Computed values

TlHClBr (Cm), (010) surface, 12.5 Å film
functional: HISS
calculated smallest direct gap: 4.749 eV

Ga<sub>2</sub>CdGeO<sub>6</sub> (001) (C2/c, No. 15), film thickness 10.5 Å
functional: DFT (LDA)
calculated smallest direct gap: 1.692 eV

CdLiPSe<sub>4</sub> (100) (I-4, No. 82), film thickness 12.4 Å
functional: DFT-r2SCAN
calculated smallest direct gap: 2.298 eV

HgS (100) (P4<sub>2</sub>/mnm, No. 136), film thickness 14.3 Å
functional: DFT-HSE06
calculated smallest direct gap: 1.093 eV
expt.: bulk HgS (cinnabar (alpha), P3121): band gap = 2.1 eV (direct)

Rb<sub>2</sub>Cs<sub>3</sub>I<sub>5</sub>, thin film exposing the (100) face, t<sub>film</sub> ≈ 8 Å, surface ∥ parent {211}_cubic
functional: DFT-HSE06
calculated smallest direct gap: 3.586 eV

AlInCu<sub>2</sub>Te<sub>4</sub> (100) (I-4, No. 82), film thickness 9.1 Å
functional: HISS+SOC
calculated smallest direct gap: 1.897 eV

BiScTe<sub>3</sub> (R3m, No. 160)
functional: HSE06+D3
calculated smallest direct gap: 1.447 eV

K<sub>2</sub>HOBr (010) (P2<sub>1</sub>/m, No. 11), film thickness 6.3 Å
functional: HISS
calculated smallest direct gap: 5.061 eV

AuCs<sub>2</sub>Br<sub>7</sub> (I4/mmm, No. 139)
functional: DFT-HSE06
calculated smallest direct gap: 2.283 eV

KLiS (P4/nmm), (100) surface, 8.5 Å film
functional: DFT (LDA)
calculated smallest direct gap: 2.160 eV

TiCaF<sub>6</sub> (Fm-3m, No. 225)
functional: DFT-r2SCAN
calculated smallest direct gap: 5.390 eV

MoTe<sub>2</sub> (P-6m2, No. 187), 2D sheet, 4-layer slab
functional: revTPSS
calculated smallest direct gap: 1.077 eV
expt.: bulk MoTe2 (P63/mmc): smallest direct gap = 1.03 eV (room-temperature photoluminescence)